Calculated properties

Compound	Space group	Functional	Formation energy [eV/atom]	experimental value
Ru2BeAl	Fm-3m	DFT (PBE)	-0.3	-
Li₂PtN	P6/mmm	r2SCAN+rVV10	-0.4	-
La3ScO6	P21/c	hybrid DFT (HSE06)	-3.5	-
BiOBr	Cmcm	HSE06+D3	-1.1	BiOBr (P4/nmm): formation enthalpy = -297 kJ/mol
Ca₂YO₃	C2/m	DFT (r2SCAN)	-3.1	-
In₂Ta₃S₆	Amm2	DFT (r2SCAN)	-1.1	-
SrLu2Al2O7	Ima2	DFT (r2SCAN)	-3.4	-
KGeBr₃	R3c	r2SCAN+rVV10	-1.1	-
Pb₂InS₂I	R3m	DFT (r2SCAN)	-0.6	-
Y3Cu3Sb4	I-43d	DFT (r2SCAN)	-0.8	-
TiTc₂Al₂	I4/mmm	DFT (PBEsol)	-0.4	-
BaAu2H4	P6/mmm	DFT (r2SCAN)	-0.3	-
AuGaGeSe₄	I4̄	r2SCAN+rVV10	-0.4	-
PdAu₂Zn	P4/mmm	DFT (r2SCAN)	-0.3	-
Cd₂P₂Se₆	R3̄	r2SCAN+rVV10	-0.4	-
2H-MoSe₂	-	r2SCAN+rVV10	-0.7	formation enthalpy = -234.4 kJ/mol (298 K, fluorine combustion calorimetry)
Co2NiAl4	P4/mmm	DFT (r2SCAN)	-0.5	-
Na₇(HPO₄)₂(PO₄)	Pmn2₁	DFT (r2SCAN)	-2.2	-
Cs₂ZnGeCl₆	R3m	r2SCAN+rVV10	-1.6	-
zircon-type CeSiO₄	-	r2SCAN+rVV10	-3.4	formation enthalpy = -1972 kJ/mol (powder, 298 K, oxide melt solution calorimetry)
SrSnH₆	R3̄m	DFT (r2SCAN)	-0.1	-
Rb2CdZnP2	Pmm2	DFT (r2SCAN)	-0.5	-
ZrRuSb	P-62m	DFT (r2SCAN)	-0.6	-
SrMgSbH	P3m1	hybrid DFT (HSE06)	-0.8	-